yttrium niobium oxide (YNb₃O₆) [Cm] by DFT-PBEsol → compression modulus 172 GPa
TeSe2 [C2], (310) surface by r2SCAN+rVV10 → surface energy γ 0.26 J/m²
calcite-type aluminum orthoborate [R3̄c] by r2SCAN+rVV10 → total magnetic moment per atom 0.00 μ_B/atom
tantalum gallium boride (TaGaB) [Cmcm], (010) surface plane by DFT (r2SCAN) → workfunction 3.76 eV
nickel chromium oxide (Ni₈Cr₂O₁₁) [P3̄] by r2SCAN+U → calculated band gap 2.75 eV
SrCa₂AlO₄F [I4/mcm] by a hybrid's calculation of manganese's light (HSE06 ΔSCF on r2SCAN+U's structure, scaled to measurement) → luminescence energy of divalent manganese 1.98 eV
LaZr35 [P-6m2] by DFT (r2SCAN) → compression modulus 91 GPa
Ti6Ru7Be [R-3], (01-12) surface by DFT (r2SCAN) → surface energy γ 2.99 J/m²
ordered In₀.₅Ga₁.₅O₃ [P1̄], start: r²SCAN, carriers: electrons by G₀W₀@r2SCAN, with spin-orbit coupling where it matters, at 300 K → electron DOS effective mass (G0W0) 0.25 m₀
lithium indium iodide (LiInI₂) [I4̄2d] by HSE06+D3 → total magnetic moment per atom 0.00 μ_B/atom
barium strontium tin oxide (Ba₃Sr₂Sn₄O₁₃) [Cmcm] by hybrid DFT (HSE06) → calculated band gap 3.43 eV
Sc₂HfFe₅Co intermetallic [P3̄m1] by DFT (r2SCAN) → atomic volume 14.4 Å^3/atom
dipotassium molybdate [Fd3̄m] by DFT (r2SCAN) → total magnetic moment per atom 0.00 μ_B/atom
gadolinium copper hafnium oxide (Gd₇Cu₁₆HfO₃₂) [P1] by r2SCAN+U → modulus of rigidity 69 GPa, E-modulus 182 GPa
ytterbium nickel boride (Yb₃Ni₇B₂) [R3̄m], (0001) surface plane by RPBE → energy of carbon adsorption with the revised Perdew–Burke–Ernzerhof (RPBE) functional 2.23 eV
gallium(III) sulfide [P4₂nm] by HSEsol → total magnetic moment per atom 0.00 μ_B/atom
beta-silver telluride by DFT (r2SCAN) → compression modulus 57 GPa [experiment: bulk modulus 66.48 GPa (monoclinic beta-Ag2Te, powder, 300 K, high-pressure XRD)]
BiNi2O6 [P-31m] by r2SCANh → total magnetic moment per atom 0.00 μ_B/atom
Na2C2O4 [P21/c] by hybrid DFT (HSE06) → calculated direct gap E_g^dir 5.14 eV
ordered Ti₅Ge₁.₅Si₁.₅ [P6̄2m] by DFT (r2SCAN) → heat of formation -0.77 eV per atom
Zn₄Se₃Cl₂ [Pmn2₁] by r2SCAN+rVV10 → heat of formation -0.95 eV per atom
cadmium aluminum sulfide (Cd₂Al₄S₇) [Fmm2] by r2SCAN+rVV10 → heat of formation -1.07 eV per atom
Y₃Pd₄ intermetallic [R3̄], (112̄0) surface plane by DFT (r2SCAN) → surface energy γ 1.29 J/m²
AgAl2F7 [Imma] by DFT (r2SCAN) → calculated band gap 3.37 eV